Calculated properties

PET-OMAD-S (machine-learned potential) predicts that the point defect Si_B in rhombohedral AlBAs₂ [R3m, rhombohedral] (1/7 substitution) has a substitution energy of -0.64 eV.
r2SCAN+rVV10 predicts that the point defect P_S (next to 3 W) in trigonal TaWS₂Se₂ [P3m1, trigonal] (25% P-doped) has a density of states within about 0.4 eV of the Fermi level of 0.234 states/eV per atom.
vdW-DF-C09 predicts that a sheet of 1T-cobalt ditelluride (1-layer) has an energy of formation of 0.12 eV per atom.
WC gives monoclinic La₄Y₂O₉ [C2/m, monoclinic] a calculated band gap of 3.83 eV.
RPBE gives Mg2Mo3O8 [P63mc] (remark: doubtful: the cell's symmetry or starting geometry may have kept it from a lower structure) a density of states within about 0.4 eV of the Fermi level of 0.069 states/eV per atom.
DFT (PBE) predicts that a (111)-oriented surface of L12 Fe₃Ge (slab thickness = 4.1 Å) has a work function of 4.69 eV.
DFT (PBE) gives the neutral point defect Vac_W in a sheet of ordered W₀.₅Mo₀.₅Se₂ (36-atom supercell, referenced to the pure elements) (remark: doubtful: it includes the strain energy of another functional's geometry) a defect formation energy of 5.53 eV.
DFT (PBEsol) gives the (110) surface of chalcopyrite AgAlS2 [I-42d] (4.0 Å film) a calculated smallest direct gap of 3.001 eV. When bulk AgAlS2 (I-42d) is measured, the band gap is 3.13 eV (single crystal, room-temperature gap).